Simulation summary

[PBE+U] VInO₄ (Cmcm, No. 63): average volume per atom = 14.2 Å^3/atom [measured: volume = 13.53 Å³/atom (diffraction)]
[DFT-r2SCAN] A-type Pr₂O₃: a = 3.890 Å, c = 6.074 Å [measured: a = 3.859, c = 6.008 Å (trigonal)]
[HSE06+D3] LiI (Fm3̄m, No. 225): calculated minimum direct energy gap = 5.76 eV [measured: band gap = 6.1 eV (NaCl structure)]
[LAK] C15 Zn₂Zr: longitudinal sound speed cl = 5.30 km s⁻¹, transverse acoustic velocity = 3.17 km s⁻¹, characteristic Debye temperature Θ = 403 K [measured: Debye temperature = 327 K (cubic Laves, MgCu2 type, calorimetric, low-temperature heat capacity)]
[DFT-r2SCAN] alpha-SbO₂: average volume per atom = 13.0 Å^3/atom [measured: volume = 12.83 Å³/atom (diffraction)]
[PBE+U] MoAg₂I₄O₁₄ (C2/c, No. 15): average volume per atom = 15.7 Å^3/atom [measured: volume = 14.80 Å³/atom (293 K, diffraction)]
[r²SCAN0] vacancy-ordered double perovskite SnRb₂Br₆ (Fm3̄m, No. 225): a = 10.729 Å [measured: a = 10.6 Å (J1_1 (K2PtCl6 type), diffraction)]
[DFT-r2SCAN] cooperite (PtS): a = 3.495 Å, c = 6.112 Å [measured: a = 3.48, c = 6.11 Å (tetragonal, X-ray diffraction)]
[vdW-DF2] CuBa₂TeO₆ (C2/m, No. 12) (remark: it relaxed far from the starting structure): Cu spin magnetic moment ms = 0.52 μB
[LC-ωPBE] LiH (Fm3̄m, No. 225), at the r²SCAN equilibrium geometry: calculated minimum direct energy gap = 8.93 eV
[BLYP] AlB2-type LuB₂: formation enthalpy = -0.62 eV per atom
[rev-vdW-DF2] MgO (Fm3̄m, No. 225): elastic stiffness c33 = 287 GPa, elastic stiffness c44 = 146 GPa, elastic stiffness c66 = 146 GPa [measured: C44 = 155.7 GPa (rock salt, single crystal, 293 K)]